DFT results

- Al6N5P [Cm], on the lattice of Ga6N5P: GGA-PBEsol avg. NN distance r_NN 1.965 Å, mean distance between the Al site and its first-shell neighbors 1.990 Å
- WMo3N4 (tungsten molybdenum nitride) [Pmm2, orthorhombic]: GGA-PBEsol ρ_calc 10.99 g/cm3, avg. NN distance r_NN 2.157 Å
- LuSi2NbO8 [I-4m2, tetragonal]: GGA-PBE lowest ω_opt(Γ) (< 0 if imaginary) 115.6 cm⁻¹
- barium manganese arsenide [I4/mmm, tetragonal], +2% biaxial strain in the (110) plane: GGA-PBEsol out-of-plane strain normal to (110) -1.169 %
- Co7Ge2Si2 [P3m1, trigonal]: vdW-DF2 total magnetic moment per atom 0.23 μB per atom
- ZrFeBC [P4mm, tetragonal]: GGA-PBEsol ρ_calc 6.679 g/cm3, avg. NN distance r_NN 1.844 Å, cell length a 3.365 Å, lattice parameter c 7.460 Å, mean distance between the Zr site and its first-shell neighbors 2.558 Å
- Ca2Cd2O3S [P4/mmm, tetragonal]: GGA-PBEsol atomic volume 15.6 A^3/atom
- PbMgSeTe [P3m1], at 1.5 GPa: HSE06 hybrid DFT computed energy band gap 1.34 eV
- indium metal [I41/amd, tetragonal]: GGA-PBEsol (remark: without LO-TO splitting) top zone-centre optical mode 120 cm⁻¹
- vanadium mononitride [Fm-3m, cubic]: CHGNet 0.3.0 (machine-learned potential) compression modulus 220 GPa [experimental value: VN (Fm-3m): bulk modulus = 267.7 GPa (film, from elastic constants measured by line-focus acoustic microscopy)]
- Li4Ti3V2O12 (lithium titanium vanadium oxide) [P-3, trigonal]: PBE+U total magnetic moment per atom 0.10 μB per atom
- Sn3Si5 (tin silicide) [P-43m, cubic], +2.4% uniaxial strain along [111], other dimensions held: GGA-PBEsol avg. NN distance r_NN 2.485 Å, minimum first-shell coordination distance d_min of Si 2.414 Å, longest center-to-vertex distance in the Si coordination polyhedron 2.618 Å